Simulation summary

Task: estimate the r²SCAN+rVV10 result for rubidium tantalum sulfide (RbTaS3) [Pnma].
Answer: atomic volume 27.0 Å^3/atom

Q: What does DFT (r2SCAN) give for NaMgAlF$_{6}$ [C2/m, no. 12]?
A: The atomic volume is 11.6 Å^3/atom.

Task: estimate the r²SCAN+U result for Ag$_{6}$V$_{2}$F$_{9}$ [C2/c, no. 15].
Answer: atomic volume 14.1 Å^3/atom

Q: What does hybrid DFT (HSE06) give for Na$_{2}$PbP$_{4}$O$_{12}$ [P4/nbm, no. 125]?
A: The atomic volume is 13.2 Å^3/atom.

Task: estimate the r²SCAN+U result for Cs$_{3}$NiO$_{2}$(CO$_{3}$) [P$\bar{1}$, no. 2].
Answer: atomic volume 21.9 Å^3/atom

Task: estimate the DFT-PBE result for orthorhombic LaScO3 [Pnma].
Answer: atomic volume 13.5 Å^3/atom
In the lab, it shows a volume of 13.31 Å³/atom (diffraction).

Q: What does DFT-PBE give for Pb5O2F6 [P1]?
A: The atomic volume is 22.2 Å^3/atom.

Q: What does r²SCAN+rVV10 give for InSnTe [P4/nmm, no. 129]?
A: The atomic volume is 29.9 Å^3/atom.

Task: estimate the DFT-PBE result for Ca$_{2}$Ir$_{2}$Si [C2/c, no. 15].
Answer: atomic volume 20.6 Å^3/atom
Experimentally, it has a volume of 20.21 Å³/atom (diffraction).

Task: estimate the r²SCAN+rVV10 result for BaMgHg2O4 [I4/mcm].
Answer: atomic volume 18.0 Å^3/atom

Q: What does r²SCAN+rVV10 give for LuBiO$_{2}$Cl$_{2}$ [Pmma, no. 51]?
A: The atomic volume is 17.3 Å^3/atom.

Q: What does r²SCAN+U give for VO [Cm]?
A: The atomic volume is 10.0 Å^3/atom.
Experimentally, VO (Fm-3m) has a volume of 8.74 Å³/atom (diffraction).

Q: What does r²SCAN+rVV10 give for Rb$_{2}$CuScF$_{6}$ [Fm$\bar{3}$m, no. 225]?
A: The atomic volume is 15.1 Å^3/atom.

Task: estimate the DFT (r2SCAN) result for Y7Sc2P [R-3m].
Answer: atomic volume 30.4 Å^3/atom

Q: What does DFT (r2SCAN) give for Ta5NbMn6C2 [I41md]?
A: The atomic volume is 14.0 Å^3/atom.

Q: What does hybrid DFT (HSE06) give for CaFeO3 [P21/c]?
A: The atomic volume is 10.6 Å^3/atom.